| crystal | space group | system | theory | remark | volume [A^3/atom] | observed |
|---|---|---|---|---|---|---|
| cubic AsRhSe | P213 | -0.75% (111) biaxial strain | PBEsol | - | 17 | - |
| tetragonal IrTi2 | I4/mmm | - | HISS+SOC | - | 15 | - |
| tetragonal magnesium selenide | P42/mnm | - | PET-OMat-S (machine-learned potential) | - | 28 | - |
| trigonal GeSSe5Ti2 | P3m1 | - | rVV10 | - | 22 | - |
| Cd2Fe3Si | R-3m | - | HSE12s | - | 16 | - |
| cubic Cd3Sn | Pm-3m | - | HISS | - | 23 | - |
| AlLuO3 | P-6m2 | - | PBEsol | - | 14 | - |
| rhombohedral AsLiSn | R-3m | -1% (10-10) biaxial strain | PBEsol | - | 21 | - |
| SnGeTe4 | P-42c | - | r2SCAN | doubtful: it relaxed to a cell whose proportions differ from the given one's by over 8% | 37 | - |
| tetragonal Cl4Cs2F2Ge | I4/mmm | - | LDA | - | 25 | - |
| MgCdZnO3 | P3m1 | - | PBEsol | - | 13 | - |
| Ag5Cu | P4/mmm | - | PBEsol | - | 16 | - |
| tetragonal silver aluminum telluride | I-42d | 8 GPa | PET-MAD-S 1.6+D3(BJ) (machine-learned potential) | - | 27 | AgAlTe2 (I-42d) at ambient pressure: volume 29.31 Å³/atom (diffraction) |
| hexagonal PdSnTi | P63/mmc | - | optB88-vdW | - | 18 | - |
| orthorhombic Sb2Sc3Se | Immm | -1.2% axial strain in the [100] direction | PBEsol | - | 23 | - |
| rhombohedral N9Sb | R-3 | - | rVV10 | - | 14 | - |